Within DFT-PBEsol, wurtzite MgO (space group P6₃mc) (biaxial ε_∥ = +2.25%, (0001) plane) (remark: doubtful: it relaxed to a cell whose proportions differ from the given one's by over 8%) is found to have an E(ε) − E(0) of -26.54 meV atom⁻¹ and an average of the two in-plane principal stresses (tension taken as positive) of -10.97 GPa. Within HSE06@PBE, WMo3S8 (space group Pmm2) (-0.75% biaxial strain in the (010) plane) is found to have a theoretical band gap of 1.4 eV. W₃MoS₆Se₂ (space group P3m1) (uniaxially strained by +3% along [112̄0]) was studied in GFN1-xTB (tight binding), where its theoretical band gap equals 0.5 eV. Zn2SSe (space group P-4m2) (-0.5% uniaxial strain along [100]) was studied in SevenNet-l3i5 (machine-learned potential), where its E(ε) − E(0) equals 0.123 meV atom⁻¹ and its uniaxial stress (tension positive) equals -0.361 GPa. LaScAl₂O₆ (space group R32) was studied in GW (G0W0 from PBEsol), where its theoretical band gap equals 6.2 eV. Within DFT (r2SCAN), Sn₂HfSiO₈ (space group R3m) is found to have an orientationally averaged effective hole mass (harmonic average) of 3.163 m_e. Within DFT-PBE, CdSn₂O₃ (space group C2/m) (uniaxially strained by +1.2% along [010]) is found to have an orientationally averaged effective hole mass (harmonic average) of 1.886 m_e, an E(ε) − E(0) of 1.067 meV atom⁻¹ and a uniaxial stress (tension positive) of 1.516 GPa. cubic ZrO2 (space group Fm-3m) was studied in DFT-PBEsol, where its transverse acoustic velocity v_T in polycrystalline form equals 4.198 km/s and its elastic-constant Debye temperature T_D equals 631.9 K. Experimentally, ZrO2 (phase not stated) has a transverse speed of sound of 3660 m/s, or 3.66 km/s (ceramic, sample density 5.70 g/cm3). Within SCAN, HfZrSi₂O₈ (space group I4̄m2) (+4.5% biaxial strain in (001), no Poisson relaxation) is found to have a theoretical direct band gap of 5.039 eV. Within revPBE, GaAl₂H₉ (space group P3̄m1) (remark: doubtful: it includes the strain energy of another functional's geometry) is found to have a ΔH_f of 0.2 eV atom⁻¹. Within DFT-PBE, cubic Sr₂ZnMoO₆ is found to have an effective mass of electrons of 1.58 m_e. LiTlZn₂H₆ (space group P4/mmm) (P = 5 GPa) was studied in DFT (LDA), where its mean atomic volume equals 9 Å^3/atom. Within DFT (r2SCAN), stannite-type Cu₂CdSnTe₄ is found to have a mean atomic volume of 30 Å^3/atom. Within DFT-PBE, ordered NbAs₀.₅P₀.₅ (space group Imm2) (biaxial ε_∥ = -2.25%, (001) plane) is found to have a near-Fermi-level density of states (DOS, window half-width ≈ 0.2 eV) of 0.195 states/eV per atom. Within DFT-PBE, a sheet of MoWS4 is found to have an electron affinity (EA) of 4.0 eV. Within vdW-DF, Hf₂ZrV₂O₁₀ (space group R3m) is found to have a highest spin magnetic moment among all atomic sites of 1.091 Bohr magnetons. Within DFT-PBE, Ca₃BaO (space group Pm3̄m) (remark: doubtful: it includes the strain energy of another functional's geometry) is found to have a ΔH_f of -0.7 eV atom⁻¹. ReNiP (space group Pnma) was studied in DFT (r2SCAN) (remark: doubtful: it includes the strain energy of another functional's geometry), where its ΔH_f equals -0.3 eV atom⁻¹. TaAsO (space group C2/m) was studied in MACE-MPA-0 (machine-learned potential), where its ΔH_f equals -1.3 eV atom⁻¹. Within DFT-PBEsol, CaB₆ (space group Pm3̄m) is found to have an incompressibility of 153 GPa. Measurements on CaB6 (Pm-3m) find a bulk modulus of 170 GPa (powder, synchrotron XRD in a diamond anvil cell at room temperature). Within DFT-PBE, diamond-cubic Ge (space group Fd-3m) is found to have a lattice parameter a of 5.757 Å, a calculated density of 5.057 g cm⁻³ and a ⟨d_NN⟩ of 2.493 Å. Measurements on Ge (Fd-3m) find a = 5.657 Å (diamond cubic (cF8-C), secondary phase in Er-Li-Ge alloy, powder X-ray diffraction) and a density of 5.3 g/cm³ (grey-white form). Within PBE0, TiSn₃S₂Se₆ (space group P3m1) (P = 4.5 GPa) is found to have a theoretical direct band gap of 1.359 eV. GeSi3O8 (space group Immm) (-1.5% biaxial strain in the (001) plane) was studied in PET-MAD-S 1.6 (machine-learned potential), where its E(ε) − E(0) equals 9.693 meV atom⁻¹ and its average of the two in-plane principal stresses (tension taken as positive) equals -13.15 GPa. Within rev-vdW-DF2, Sn6O5Se (space group Amm2) is found to have a ΔH_f of -1.1 eV atom⁻¹.